DFT results

With r2SCANh, we obtain for Cd$_{2}$ZnSe$_{3}$ (P3m1) a theoretical smallest direct gap of 1.733 eV. Measurements on Cd2ZnSe3 (alloy, P63mc) find a band gap of 1.99 eV (295 K, photoluminescence).

Calculations on an isolated sheet of germanium(II) oxide with PBEsol yield a theoretical smallest direct gap of 2.130 eV.

Calculations on cubic strontium titanium oxide (-3% uniaxial strain along [001], other dimensions held) with HSE06 yield a theoretical smallest direct gap of 3.645 eV. In experiments on unstrained SrTiO3 (Pm-3m), the smallest direct gap is 3.85 eV (spectroscopic ellipsometry at room temperature).

Calculations on an isolated sheet of ordered In$_{0.5}$Ga$_{0.5}$Se with HSE06@PBE yield a theoretical smallest direct gap of 2.528 eV.

With GW (G₀W₀@PBE), we obtain for ordered AlP$_{0.8}$As$_{0.2}$ (I-4) a theoretical smallest direct gap of 2.647 eV.

With PBEsol, we obtain for ordered Ge$_{0.25}$Si$_{0.75}$C (Cm) (+1.5% shear strain between [001] and [010]) a theoretical smallest direct gap of 2.647 eV.

Calculations on ordered KTa$_{0.5}$Nb$_{0.5}$O$_{3}$ (P4/mmm) (-2.4% uniaxial strain along [001]) with HSE06 yield a theoretical smallest direct gap of 3.313 eV.

With LDA, we obtain for La2ScAlO6 (P4/mmm) (at 1.5 GPa) a theoretical smallest direct gap of 2.814 eV.

Calculations on h-boron nitride (at 3 GPa) with GW (G₀W₀@LDA) yield a theoretical smallest direct gap of 4.567 eV. Measurements on BN (hexagonal (layered), P63/mmc) find a smallest direct gap of 6.42 eV (film, 300 K, photocurrent excitation spectroscopy).

With PBEsol, we obtain for YScGa2O6 (P-3m1) (+3% biaxial strain in the (10-10) plane, other dimensions held) a theoretical smallest direct gap of 2.519 eV.

With PW91, we obtain for Li$_{4}$AsH (I4$_{1}$/a) a theoretical smallest direct gap of 1.434 eV.

With revPBE, we obtain for InGa$_{4}$BN$_{6}$ (Cm) a theoretical smallest direct gap of 1.574 eV.